[PBEsol] Rh2NiAl3 (space group P4/mmm, No. 123): density of states N(E) averaged over approximately EF ± 0.2 eV = 0.420 states/eV per atom, ħω_p (directional average) = 4.972 eV, bare in-plane plasma frequency ωp,ab = 5.119 eV, Drude plasma energy ħω_p along the c axis = 4.663 eV, bulk resistivity × MFP, directional mean = 12.09 10⁻¹⁶ Ω m², ρλ figure of merit for basal-plane transport = 13.12 10⁻¹⁶ Ω m²
[GFN1-xTB (tight binding)] TiSi3C4 (space group Pmm2, No. 25): volume per atom = 11.3 Å³ per atom
[r²SCAN] Zr3Nb5Pd2 (space group Amm2, No. 38): density of states N(E) averaged over approximately EF ± 0.4 eV = 1.133 states/eV per atom, highest Gamma-point phonon wavenumber of the calculated cell = 214.8 1/cm
[r²SCAN] KAlSiO4 (space group I-4, No. 82): calculated bandgap energy = 5.34 eV
[PBEsol] K2HSeI (space group P21/m, No. 11): mean high-frequency relative permittivity = 3.118, orientationally averaged refractive index in the long-wavelength limit = 1.766
[LDA] CsKBr2 (space group R-3m, No. 166), at 3 GPa: lowest q = 0 optical phonon frequency ν_opt (minus sign if imaginary) = 83.15 1/cm
[optB88-vdW] AgAu5Zn4 (space group C2/m, No. 12) (remark: doubtful: it includes the strain energy of another functional's geometry): ΔHf = -0.14 eV per atom
[MACE-MPA-0 (machine-learned potential)] MgRuSi2O6 (space group C2/m, No. 12): volume per atom = 11.3 Å³ per atom
[DD-r²SCANH] hydrogen bromide phase III, at 1 GPa: calculated bandgap energy = 7.74 eV
[SCAN] Li4Mg2ZnCdAs4 (space group I-42m, No. 121): CBM effective mass = 0.12 m₀
[r²SCAN] magnesium orthogermanate (space group I-42m, No. 121): CBM effective mass = 0.40 m₀
[HSE06] NaFeI4 (space group I-4, No. 82) (remark: not the ground state): net spin moment = 0.83 μB/atom
[HSE12s] titanium arsenide (space group P-6m2, No. 187), -1% biaxial strain parallel to (0001): density of states N(E) averaged over approximately EF ± 0.2 eV = 0.200 states/eV per atom, spin polarization P close to the Fermi level = 23.35 %, maximum atom-resolved spin moment = 0.723 μB, strain-induced change in total energy = 2.237 meV atom⁻¹, average in-plane stress (σxx + σyy)/2 (tensile > 0) = -2.172 GPa
[r²SCAN] ScMnCo4 (space group F-43m, No. 216): volume per atom = 12.9 Å³ per atom
[r²SCAN] La2C2N4IBr (space group Pm, No. 6) (remark: doubtful): hole effective mass (harmonic mean over directions) = 0.801 m₀
[OFR2] TiNbRu2 (space group P4/mmm, No. 123), shear strain of +1.2% between the [100] and [001] directions: density of states N(E) averaged over approximately EF ± 0.2 eV = 1.017 states/eV per atom, avg. Fermi velocity vF = 3.180 10⁵ m/s, strain-induced change in total energy = 0.600 meV atom⁻¹, shear stress τ = 1.046 GPa
[LDA] InHCl2 (space group R-3m, No. 166) (remark: without LO-TO splitting): maximum zone-center phonon frequency (no LO-TO splitting) = 949 1/cm
[optB88-vdW] tungsten trioxide (space group P4/nmm, No. 129): volume per atom = 14.0 Å³ per atom; vs expt.: volume = 13.83 Å³/atom (diffraction)
[PBEsol] K2Li2Cd2Se3S (space group C2, No. 5): lowest q = 0 optical phonon frequency ν_opt (minus sign if imaginary) = 48.09 1/cm, mean high-frequency relative permittivity = 5.199, orientationally averaged refractive index in the long-wavelength limit = 2.280
[PET-MAD-S 1.6 (machine-learned potential)] La3Hf2ScGa6 (space group Cmmm, No. 65) (remark: doubtful: the cell and its end members may not have kept one structure): ΔE_mix vs. P4/mmm LaScGa2 and P4/mmm LaHfGa2 = 5.067 meV atom⁻¹
[r²SCAN] Y2In (space group P63/mmc, No. 194), +2.4% axial strain in the [1-100] direction: volume per atom = 28.6 Å³ per atom; vs expt.: unstrained Y2In (P63/mmc): volume = 28.26 Å³/atom (diffraction)
[HSE06] Rb3Al2GaBi3H3 (space group R3, No. 146), +2% axial strain in the [1-100] direction: calculated bandgap energy = 0.73 eV
[revTPSS] SnB2TiSe6 (space group R-3, No. 148): CBM effective mass = 0.35 m₀
[r²SCAN] HfThCl8 (space group I-4m2, No. 119), +1% biaxial strain parallel to (110): ε⊥ (normal to the (110) plane) = -0.846 %
[r²SCAN] CsBe4P3 (space group P4/mmm, No. 123), +1% axial strain in the [100] direction: strain-induced change in total energy = 0.788 meV atom⁻¹, uniaxial stress σ (positive in tension) = 1.464 GPa
[PBEsol] Cs5AuSOSe (space group P4mm, No. 99): highest Gamma-point phonon wavenumber of the calculated cell = 564.0 1/cm
[r²SCAN] La2GeMoO8 (space group I-4, No. 82), +1.6% biaxial strain parallel to (001): lattice constant a = 5.376 Å, lattice parameter c = 11.53 Å, mass density = 5.726 g/cm3, average nearest-neighbour interatomic distance = 1.903 Å, shortest bond length from Ge to its first coordination sphere = 1.789 Å, largest Ge–ligand distance in the first coordination shell = 1.789 Å
[r²SCAN] HgZn7Se8 (space group P3m1, No. 156): mass density = 5.697 g/cm3, average nearest-neighbour interatomic distance = 2.462 Å, lattice constant a = 4.041 Å, lattice parameter c = 26.59 Å, average distance from the Se site to its 4 nearest neighbors = 2.483 Å
[PBEsol] In3Ga2P3Bi2 (space group R3m): volume per atom = 27.0 Å³ per atom
[HSE06] Cd3SnSe4 (space group I-42m), +2% uniaxial strain along [100]: lowest q = 0 optical phonon frequency ν_opt (minus sign if imaginary) = 38.89 1/cm
[AM05] Ba2ZnSeO6 (space group Fm-3m, No. 225) (remark: without LO-TO splitting): maximum zone-center phonon frequency (no LO-TO splitting) = 616 1/cm
[r²SCAN] SrMgCu2Ge2 (space group P-3m1, No. 164): ΔHf = -0.37 eV per atom